DFT results

Mn2GaBi3 (No. 115) | HSE | net magnetization 1.3 Bohr magnetons per atom
gamma′-TiCo3, +2.4% equibiaxial strain in (110) | LAK (remark: doubtful) | net magnetization 0.7 Bohr magnetons per atom
Pb2CoZnO2Se2 (No. 156) | HLE17 (remark: not the ground state) | net magnetization 0.4 Bohr magnetons per atom
NbCo2Cu (No. 225), lattice fixed to that of NbCo2Al | HSE03 | net magnetization 0.9 Bohr magnetons per atom
CuCd2GaO4 (I-42m) | r²SCAN+rVV10 | net magnetization 0.0 Bohr magnetons per atom
ErCoZn (Imma) | r²SCAN (remark: doubtful: it relaxed to a cell whose proportions differ from the given one's by over 8%) | net magnetization 1.4 Bohr magnetons per atom
NbCoGa2 (No. 123), uniaxial [100] strain of -2% | r²SCAN | net magnetization 0.1 Bohr magnetons per atom
PdRh3Co6 (No. 38) | GGA-PBEsol | net magnetization 1.1 Bohr magnetons per atom
LaFeMnSi2 (No. 119) | HSE | net magnetization 1.4 Bohr magnetons per atom
MnPd2PtO6 (No. 65) | LDA+U | net magnetization 0.5 Bohr magnetons per atom
BaCu3O4 (No. 65), uniaxial [001] strain of +4.5% | HSE (remark: doubtful) | net magnetization 0.1 Bohr magnetons per atom
B2 NiMn (Pm-3m), +0.8% uniaxial strain along [110] | rSCAN | net magnetization 2.4 Bohr magnetons per atom
ScCoPtAg (No. 47) | HSE | net magnetization 0.4 Bohr magnetons per atom
Fe8In (No. 139) | mBEEF | net magnetization 2.3 Bohr magnetons per atom
TiPdTe4 (P-3m1), on the lattice of PtPdTe4 | rSCAN | net magnetization 0.1 Bohr magnetons per atom
gadolinium niobate (GdNbO4) (No. 141) | HSE | net magnetization 1.2 Bohr magnetons per atom
Co2RhNi3Cd6 (No. 71) | LDA (VWN) | net magnetization 0.0 Bohr magnetons per atom
Mg3NiO4 (No. 221), uniaxial [110] strain of +3% | r²SCAN+rVV10 | net magnetization 0.0 Bohr magnetons per atom
Cs2BaMnBr6 (P-3m1) | r²SCAN | net magnetization 0.5 Bohr magnetons per atom
CuCoP (No. 129) | GGA-PBEsol | net magnetization 0.0 Bohr magnetons per atom
Mn2OsSi (No. 47) | GGA-PBEsol (remark: doubtful) | net magnetization 0.5 Bohr magnetons per atom
CrSnS2 (No. 166) | DFT-LDA (remark: not the ground state) | net magnetization 0.7 Bohr magnetons per atom
Ba2FeTaO6 (Fm-3m), on the lattice of Ba2AlTaO6 | r²SCAN | net magnetization 0.5 Bohr magnetons per atom
MnGaGe (No. 129), uniaxial [100] strain of -2.4% | GGA-PBEsol | net magnetization 0.6 Bohr magnetons per atom; vs experimental value: unstrained MnGaGe (P4/nmm): saturation moment per atom 0.5533 μB (4.2 K, saturation magnetization)